Simulation summary

Ba3HfTiMnO9 (P3m1)
functional: PBEsol+DMFT
largest persistent d-electron local moment in the paramagnet: 2.985 μ_B
maximum short-time (τ = 0) d-shell moment: 3.188 μ_B

SrAuSn2 (Cmcm), +1% uniaxial strain along [100]
functional: DFT (r2SCAN)
distance from Au to its farthest first-shell neighbor: 2.845 angstrom
average transverse strain: -0.270 %

MgCd5Se6 (C222)
functional: GLLB-SC
effective mass of electrons: 0.13 m₀

CeP5 (P21/m)
functional: DFT (PBEsol)
net spin moment: 0.00 μB/atom

W2MoNi (Fm-3m)
functional: PET-OMat-S (machine-learned potential)
c11: 202.2 GPa
c12: 251.1 GPa
c44: 128.2 GPa

Y4PtGa3 (Imm2), at 1 GPa
functional: hybrid DFT (HSE06)
average volume per atom: 23.3 Å³/atom

Y3AgPd2Si2Ge (Amm2), +3% uniaxial strain along [100], other dimensions held
functional: DFT (r2SCAN)
DOS within ~0.2 eV of E_F: 0.542 states/eV per atom
strain energy per atom: 8.578 meV/atom
uniaxial normal stress (compression negative): 4.641 GPa

BaBiSe2F (P4/nmm)
functional: hybrid DFT (HSE06)
average volume per atom: 27.2 Å³/atom

PbZn3Te4 (R3m)
functional: DFT-LDA
theoretical minimum direct energy gap: 1.046 eV

KBiSTe (Cm)
functional: DFT-LDA
average volume per atom: 30.6 Å³/atom

ordered W0.75Mo0.25SeTe (Cm)
functional: MACE-MPA-0+D3(BJ) (machine-learned potential)
ΔE_f: -0.37 eV per atom

Ge5Si2 (R3m), at 3 GPa
functional: GFN1-xTB (tight binding)
average volume per atom: 22.8 Å³/atom

AgZnSeH (R-3m), on the lattice of NaZnSeH
functional: M06
theoretical E_g: 2.83 eV

Ga2Al4P5As (P3m1)
functional: DFT (r2SCAN)
average volume per atom: 20.8 Å³/atom

C2H6Hg (P21/c), +3.38% shear strain between [001] and [010]
functional: r2SCAN+D3(BJ)-ATM
effective mass of electrons: 0.78 m₀

UCd2P2O10 (C2/m)
functional: PET-OMat-S (machine-learned potential)
lowest q = 0 optical phonon frequency ν_opt (minus sign if imaginary): 53.61 cm-1

Ba2Rh2Zn (R-3m)
functional: PET-OMat-S (machine-learned potential)
remark: without LO-TO splitting
maximum zone-center phonon frequency (no LO-TO splitting): 200 cm-1

CsCrTe2 (R3m), at 1.5 GPa
functional: MACE-MPA-0 (machine-learned potential)
average volume per atom: 32.2 Å³/atom

MnCoPd2Ni2 (P2/m), +1.5% uniaxial strain along [010], other dimensions held
functional: HISS
remark: doubtful: it relaxed to a cell whose proportions differ from the given one's by over 8%
DOS within ~0.2 eV of E_F: 0.222 states/eV per atom
degree of spin polarisation around E_F: -10.52 %
highest spin magnetic moment among all atomic sites: 4.304 μ_B
strain energy per atom: -38.12 meV/atom
uniaxial normal stress (compression negative): 5.353 GPa

CrRhGa (P3m1)
functional: rMGGAC
remark: doubtful
net spin moment: 0.08 μB/atom

Nb6Mg3Ag (Amm2), on the lattice of Nb6AgHg3
functional: DFT (r2SCAN)
bulk modulus: 99 GPa

V6GaIr (Pm-3)
functional: MACE-MPA-0 (machine-learned potential)
average volume per atom: 13.6 Å³/atom

CoNiPt2 (Pmmm), Pmmm order with 50% unlike pairs
functional: BEEF-vdW
DOS within ~0.4 eV of E_F: 1.230 states/eV per atom
degree of spin polarisation around E_F: -44.91 %
highest spin magnetic moment among all atomic sites: 1.903 μ_B

W2CoAl3 (R-3m), +1.5% biaxial strain in the (0001) plane
functional: DFT (r2SCAN)
DOS within ~0.2 eV of E_F: 0.285 states/eV per atom
strain energy per atom: 7.856 meV/atom
mean in-plane stress σ_∥ (positive = tensile): 6.252 GPa

alpha-bismuth triselenide, +0.5% uniaxial strain along [11-20]
functional: PET-OMat-S+D3(BJ) (machine-learned potential)
strain energy per atom: 0.135 meV/atom
uniaxial normal stress (compression negative): 0.284 GPa

wurtz-stannite CZSiS, +3% uniaxial strain along [010]
functional: DFT (r2SCAN)
lattice parameter a: 7.223 angstrom
b lattice parameter: 6.602 angstrom
lattice constant c: 6.080 angstrom
density ρ: 3.995 g/cm^3
avg. NN distance r_NN: 2.206 angstrom
minimum distance from Si to its nearest neighbors: 2.145 angstrom
measured: Cu2ZnSiS4 (Pmn21): a = 7.437, b = 6.4, c = 6.139 Å (single crystal, 296 K, single-crystal X-ray diffraction, on the paper's own axes); unstrained Cu2ZnSiS4 (orthorhombic, Pmn21): density 3.94 g/cm³

Re3S4Se2 (P3m1)
functional: vdW-DF2
remark: doubtful: it includes the strain energy of another functional's geometry
ΔE_f: -0.15 eV per atom

copper manganese tin sulfide (Fmm2)
functional: HISS
effective mass of electrons: 0.27 m₀

ordered SnS0.5Te0.5 (R-3m)
functional: rev-vdW-DF2
energy relative to the Amm2 phase: -48.39 meV/atom

caesium tribromide (R-3m)
functional: DFT (r2SCAN)
effective mass of electrons: 1.55 m₀

PbSi4C5 (Cm)
functional: GFN1-xTB (tight binding)
effective mass of electrons: 0.39 m₀

Ti2WAl2 (P4/mbm)
functional: DFT (PBEsol)
DOS within ~0.2 eV of E_F: 0.746 states/eV per atom
G_H: 58.41 GPa
aggregate Young's modulus Y (VRH): 155.3 GPa
c11: 201.4 GPa
c12: 173.8 GPa
c13: 118.6 GPa